Simulation summary

At the HSE06+D3 level, CO2 (R-3m) (remark: doubtful: two programs disagree under rVV10) shows an atomic volume of 15.4 Å^3/atom. As measured, CO2 (Pa-3) has a volume of 14.82 Å³/atom (150 K, diffraction).
At the GGA-PBEsol level, ordered Lu₂CS₀.₅Se₀.₅ (P6̄m2) (on the lattice of Sc4C2SSe) shows a resistivity ρ at 300 K of 27.9 μΩ·cm.
According to HSE12, VFeF₆ (R3̄) (+2% biaxial strain in the (0001) plane) (remark: doubtful: the cell's symmetry or starting geometry may have kept it from a lower structure) has a calculated Eg of 3.29 eV.
According to r2SCAN+D3(BJ), MgAu₂Se₄ (I4₁/a) has a harmonic mean of the directional hole effective masses of 0.815 m_e.
At the r2SCAN+rVV10 level, cobalt monoboride (P6₃/mmc) shows an electronic density of states near the Fermi level (within about 0.2 eV) of 0.180 states/eV per atom and a ⟨vF⟩ of 5.545 10⁵ m/s.
At the GGA-PBEsol level, zincblende beryllium oxide shows a low-frequency dielectric constant of 7.0. Measurements on BeO (P63mc) find a static permittivity of 6.7 (ceramic).
According to GGA-PBEsol, MnIrCoGe (F4̄3m) (at 12 GPa) has a wavenumber of the lowest-lying optical phonon at the Brillouin zone centre (negative if imaginary) of 201.1 1/cm.
At the GGA-PBEsol level, In2SbAsS6 (Pmn21) shows an average electron effective mass of 0.41 m_e.
According to r2SCAN+D3(BJ), Hf2S4Br3Cl (P1) has a wavenumber of the lowest-lying optical phonon at the Brillouin zone centre (negative if imaginary) of 71.19 1/cm.
At the SCAN level, K₂Na₂SnO₄ (C2/m) (on the lattice of K2Na2PbO4) shows a calculated Eg of 1.63 eV.
At the r2SCAN meta-GGA level, CsIO3 (R3m) shows a formation energy per atom of -1.07 eV per atom. In experiments on CsIO3 (phase not stated), the formation enthalpy is -526.3 kJ/mol (298 K).
At the DD-RSH-CAM level, CaZrPbO₅ (P1̄) shows a calculated Eg of 4.08 eV.
According to M06-2X, BeHgS₂ (Cm) (+0.75% biaxial strain in the (001) plane) has a calculated Eg of 4.60 eV.
At the GGA-PBEsol level, Y3PdZn2 (P-3m1) shows a C33 of 136.1 GPa, a C44 of 33.25 GPa, a polycrystalline Poisson's ratio ν (Hill average) of 0.298, a polycrystalline longitudinal sound velocity of 4.406 km/s, an isotropic aggregate VS of 2.365 km/s and a Debye characteristic temperature from elastic data of 283.1 K.
At the rVV10 level, MnTeF (P3m1) (remark: not the ground state) shows a net magnetic moment μ of 1.37 Bohr magnetons per atom.
At the PET-OMat-S (machine-learned potential) level, ordered Si₀.₅Ge₀.₅O₂ (P2/c) shows an atomic volume of 8.7 Å^3/atom.
At the Stillinger-Weber (force field) level, ordered Cd₀.₅Zn₀.₅S₀.₂₅Te₀.₇₅ (Pm) (remark: without LO-TO splitting) shows a highest phonon wavenumber at q = 0 (without LO–TO splitting) of 387 1/cm.
At the r2SCAN+D3(BJ)-ATM level, Fr₂LuAgBr₆ (Fm3̄m) (+0.75% uniaxial strain along [110]) shows an atomic volume of 34.8 Å^3/atom.
According to DFT-LDA, ScAg₂GaS₄ (I4̄) (remark: doubtful) has a harmonic mean of the directional hole effective masses of 1.997 m_e.
According to HISS, Zr₄V₃CrGe₄ (C2/m) (at 5 GPa) has an atomic volume of 15.9 Å^3/atom.
At the SevenNet-l3i5 (machine-learned potential) level, ordered Mo₀.₃₇₅W₀.₆₂₅ (C2) shows a shear modulus (VRH average) of 74.19 GPa, a Young's modulus (Voigt–Reuss–Hill average) of 205.5 GPa, a polycrystalline Poisson's ratio ν (Hill average) of 0.385, a polycrystalline longitudinal sound velocity of 5.049 km/s, an isotropic aggregate VS of 2.184 km/s and a Debye characteristic temperature from elastic data of 290.8 K.
According to WC, Y₂IrAuC (P4/mmm) has an electronic density of states near the Fermi level (within about 0.4 eV) of 0.372 states/eV per atom.
According to PET-OMat-S (machine-learned potential), CuSn₅ (Cmmm) has a wavenumber of the lowest-lying optical phonon at the Brillouin zone centre (negative if imaginary) of -31.34 1/cm.
At the MACE-MPA-0 (machine-learned potential) level, Mn₂CoAl₃ (P4/mmm) shows a C44 of 129.6 GPa, a polycrystalline Poisson's ratio ν (Hill average) of 0.248, a polycrystalline longitudinal sound velocity of 6.777 km/s, an isotropic aggregate VS of 3.922 km/s and a Debye characteristic temperature from elastic data of 555.7 K.